Task: estimate the HSEsol result for FeSO4 in Pnma.
Answer: volume per atom 11.6 Å³/atom
In experiments on FeSO4 (Pnma), the volume is 11.81 Å³/atom (293 K, diffraction).

Q: What does optB86b-vdW give for B2 titanium nickelide in Pm-3m?
A: The rigidity modulus μ of the isotropic aggregate is 27.2 GPa, the E_iso is 77.4 GPa, the polycrystalline Poisson's ratio ν is 0.425, the elastic constant C11 is 186 GPa, the elastic constant C12 is 163 GPa and the elastic constant C13 is 163 GPa.
Experiment gives TiNi (Pm-3m) a Young's modulus of 83 GPa (austenite, approximate), a Poisson's ratio of 0.33 (austenite), a C11 of 180 GPa (B2) and a C12 of 150 GPa (B2). Experiment gives TiNi (phase not stated) a shear modulus of 27 GPa (parent (austenite) phase).

Q: What does RPBE give for tetragonal lead(II) titanate in P4mm (remark: it relaxed far from the starting structure)?
A: The calculated bandgap is 2.15 eV.

Task: estimate the r2SCAN-L result for trigonal SrCd2Sb2 in P-3m1.
Answer: volume per atom 31.0 Å³/atom
Experimentally, it has a volume of 30.04 Å³/atom (diffraction).

Q: What does HSE06 with spin-orbit coupling give for stannite copper cadmium tin selenide (structure relaxed at the r²SCAN level)?
A: The calculated Eg (direct) is 0.54 eV.
In experiments on it, the band gap is 0.96 eV.

Q: What does vdW-DF2 give for sulvanite Cu3VS4?
A: The lattice constant a is 5.583 angstrom.
In the lab, it shows a = 5.38 Å (H2_4, diffraction).

Q: What does HSE06+D3 give for orthorhombic copper metagermanate?
A: The formation enthalpy is -1.31 eV per atom.

Q: What does r2SCAN, corrected for spin-orbit coupling give for β-Bi2Mo2O9?
A: The formation enthalpy is -1.78 eV per atom.

Q: What does r2SCAN+D4 give for Heusler Rh2MnSn in Fm-3m?
A: The Rh spin moment is 0.52 Bohr magnetons and the Mn spin moment is 4.00 Bohr magnetons.

Q: What does DFT-r2SCAN give for orthorhombic LaGaO3 in Pnma (remark: of the electrons alone, at long wavelengths)?
A: The Δn is 0.0347.

Task: estimate the vdW-DF3-opt2 result for tetragonal Cs5P5Se12 in P-4.
Answer: lattice constant a 13.754 angstrom and lattice constant c 7.509 angstrom
When it is measured, a = 13.968, c = 7.546 Å (292 K, diffraction).

Q: What does DFT-r2SCAN give for Ru2VSi in Fm-3m (remark: in its own antiferromagnetic order)?
A: The magnetization M is 0.00 μB per atom.

Q: What does PET-OMATPES (a learned potential that was trained on r2SCAN), at its own relaxed structure and not DFT's give for brannerite-type magnesium metavanadate?
A: The volume per atom is 12.9 Å³/atom.
As measured, MgV2O6 (C2/m) has a volume of 11.28 Å³/atom (diffraction).

Task: estimate the BEEF-vdW result for zinc-blende mercury(II) selenide.
Answer: frequency of the q = 0 transverse optical mode 103 1/cm
In experiments on it, the zone-centre TO phonon is 121 cm⁻¹ (cubic).

Q: What does BLYP give for tetragonal SrCu2O2 in I41/amd?
A: The formation enthalpy is -1.54 eV per atom.

Q: What does DFT-HSE06 give for cubic GaNb4S8 in F-43m?
A: The Nb spin moment is 0.00 Bohr magnetons.

Task: estimate the MACE-MPA-0 (a learned potential that was trained on PBE), at its own relaxed structure and not DFT's result for tetragonal HfAg in P4/nmm.
Answer: formation enthalpy -0.13 eV per atom

Task: estimate the rVV10 result for orthorhombic LuFeO3.
Answer: calculated Eg (direct) 0.48 eV
In experiments on it, the optical gap is 2.06 eV (taking the gap as direct, at an unstated temperature, from a Tauc plot of absorbance, on a powder).

Q: What does DFT-r2SCAN give for monoclinic Na2CdGe2Se6 in Cc?
A: The formation enthalpy is -0.72 eV per atom.

Q: What does r2SCAN+rVV10 give for trirutile cobalt(II) antimonate?
A: The formation enthalpy is -1.58 eV per atom.

Q: What does revTPSS give for monoclinic RbBiGeS4 in P21/c?
A: The formation enthalpy is -0.70 eV per atom.

Q: What does PBE0 give for cubic Y2O3 in Ia-3?
A: The volume per atom is 14.8 Å³/atom.
Measurements on it find a volume of 14.87 Å³/atom (diffraction).

Q: What does r2SCAN+rVV10 give for chalcopyrite silver gallium disulfide?
A: The rigidity modulus μ of the isotropic aggregate is 18.2 GPa, the E_iso is 50.4 GPa, the polycrystalline Poisson's ratio ν is 0.383, the elastic constant C11 is 93.3 GPa, the elastic constant C12 is 64.4 GPa and the elastic constant C13 is 63.2 GPa.
Experimentally, it has a shear modulus of 19 GPa, a Young's modulus of 52 GPa, a Poisson's ratio of 0.37, a C11 of 86.5 GPa (chalcopyrite), a C12 of 58.4 GPa (chalcopyrite, Brillouin scattering) and a C13 of 59.6 GPa (average of published measurements).

Q: What does LAK give for rock-salt potassium fluoride?
A: The rigidity modulus μ of the isotropic aggregate is 20.0 GPa, the E_iso is 51.7 GPa, the polycrystalline Poisson's ratio ν is 0.295, the elastic constant C11 is 94.4 GPa, the elastic constant C12 is 15.7 GPa and the elastic constant C13 is 15.7 GPa.
Experimentally, it has a shear modulus of 16.7 GPa (isotropic average of measured elastic constants), a Young's modulus of 41 GPa, a Poisson's ratio of 0.28, a C11 of 65 GPa (cubic, single crystal, 298 K) and a C12 of 15.2 GPa (cubic, single crystal, 295 K).